{"formula": "orthorhombic Sn2GePb5", "sg": "Pmm2", "case": "+1% equibiaxial strain in (001)", "xc": "PBE", "mean atomic volume [Å³ per atom]": 39.9}
{"formula": "vacancy-ordered double perovskite Rb2SeBr6", "xc": "PBE+D3(BJ)", "mean atomic volume [Å³ per atom]": 32.5}
{"formula": "monoclinic IrPtS2Te2", "sg": "Cm", "xc": "LDA", "mean atomic volume [Å³ per atom]": 19.8}
{"formula": "TiMoCN", "sg": "R3m", "xc": "PBE", "mean atomic volume [Å³ per atom]": 10.1}
{"formula": "MgZnO2", "sg": "P3m1", "case": "+1.5% uniaxial strain along [11-20]", "xc": "PBEsol", "mean atomic volume [Å³ per atom]": 11.9}
{"formula": "cubic tungsten trioxide (WO3)", "sg": "Pm-3m", "case": "+1% equibiaxial strain in (001)", "xc": "PBE", "mean atomic volume [Å³ per atom]": 14.3, "experiment": "unstrained WO3 (P21/c): volume = 13.22 Å³/atom (diffraction)"}
{"formula": "rhombohedral TaNb2MoCo8", "sg": "R3m", "xc": "PBEsol", "mean atomic volume [Å³ per atom]": 12.1}
{"formula": "tetragonal molybdenum disilicide", "xc": "PBEsol", "mean atomic volume [Å³ per atom]": 13.3, "experiment": "volume = 13.42 Å³/atom (diffraction)"}
{"formula": "tetragonal Tl2FBr", "sg": "P4/mmm", "xc": "PET-MAD-S 1.6 (machine-learned potential)", "mean atomic volume [Å³ per atom]": 31.1}
{"formula": "laitakarite (Bi4Se3)", "xc": "rev-vdW-DF2", "mean atomic volume [Å³ per atom]": 30.7, "experiment": "volume = 30.08 Å³/atom (diffraction)"}
{"formula": "monoclinic ordered Ga0.75Al0.25As0.75Sb0.25", "sg": "Cm", "case": "+1.6% strain applied along the [001] axis", "xc": "GFN1-xTB (tight binding)", "mean atomic volume [Å³ per atom]": 24.7}
{"formula": "orthorhombic TiW", "sg": "Cmmm", "case": "+1% equibiaxial strain in (010)", "xc": "PET-OMAD-S (machine-learned potential)", "mean atomic volume [Å³ per atom]": 15.7}
{"formula": "rhombohedral RuCoNi2Al4", "sg": "R-3m", "xc": "SevenNet-0 (machine-learned potential)", "mean atomic volume [Å³ per atom]": 12.4}
{"formula": "RuCo3Cu2", "sg": "Pmmm", "xc": "MACE-MPA-0 (machine-learned potential)", "mean atomic volume [Å³ per atom]": 11.9}
{"formula": "rhombohedral Al4C2Si", "sg": "R3m", "xc": "PET-MAD-S 1.6 (machine-learned potential)", "mean atomic volume [Å³ per atom]": 13.7}
{"formula": "CdSi2", "sg": "R-3m", "xc": "PBEsol", "mean atomic volume [Å³ per atom]": 20.0}